compound, symmetry, case, experimental value, functional, remark, result
tetragonal LiMnAs, P4/nmm, -, "ordered moment = 3.72 μB (for Mn, at 1.6 K, by neutron diffraction, on a powder)", r2SCAN, -, largest local moment 3.80 Bohr magnetons; magnetisation μ0M 0.00 T; ferromagnetic stabilization energy relative to the lowest competing magnetic order -492.7 meV per magnetic atom
K3VAs2, Ibam, -, -, r2SCAN, -, volumetric mass density 2.81 g/cm^3; E_coh 2.71 eV/atom; N(EF) 0.148 per eV per atom
tetragonal HeSiO2, P-4m2, -, -, PBE0, -, total magnetic moment per atom 0.00 μ_B/atom
Ta8HgSe, P4mm, compare: mixture, -, PBE, -, PBE-optimized volume 19.35 Å³/atom; PBE formation energy -0.051 eV/atom
LiZn2AlS4, Pmn21, -, -, "G0W0 from r²SCAN, before the exciton", -, theoretical G₀W₀ quasiparticle gap (excitonic effects neglected) 4.76 eV
tetragonal BaAgTiRuO6, P4mm, -, -, r2SCAN, -, largest local moment 1.25 Bohr magnetons; magnetisation μ0M 0.00 T
orthorhombic Na4SiSe4, Pnma, -, -, r²SCANh, -, theoretical band gap Eg 3.38 eV
orthorhombic BaMnTc2O6, Pmc2_1, -, -, r²SCAN+U, -, volumetric mass density 6.63 g/cm^3; E_compound − E_competing phases 110 meV per atom
TlVI4, P-1, -, -, r²SCAN+U+rVV10, the magnetic order is undecided, largest local moment 2.03 Bohr magnetons; magnetisation μ0M 0.11 T; ferromagnetic stabilization energy relative to the lowest competing magnetic order 0.0 meV per magnetic atom
tetragonal LaMn2Be2, I4/mmm, -, -, r2SCAN, -, theoretical band gap Eg 0.00 eV
GaCrS3, C2/m, -, -, PBE, -, total magnetic moment per atom 0.00 μ_B/atom
orthorhombic U3Pt4Ge4, Immm, -, -, r2SCAN, -, volume per atom 19.1 Å³/atom
monoclinic Ba2LaPuO6, P2_1/c, -, -, r2SCAN, -, theoretical band gap Eg 1.43 eV
trigonal CsBa2LuPa2O9, P-3m1, -, -, r2SCAN, -, volume per atom 16.9 Å³/atom
trigonal RbAlMo2O8, P-3, -, -, HSE06, -, theoretical band gap Eg 5.60 eV
Ni2In-type MnCoSi, P6_3/mmc, -, "MnCoSi (Pnma): ordered moment = 2.2 μB (powder, for Mn, neutron diffraction)", r2SCAN, -, largest local moment 3.28 Bohr magnetons; magnetisation μ0M 0.00 T; modulus of the electron spin polarization P(EF) 0.0 %; ferromagnetic stabilization energy relative to the lowest competing magnetic order -23 meV per magnetic atom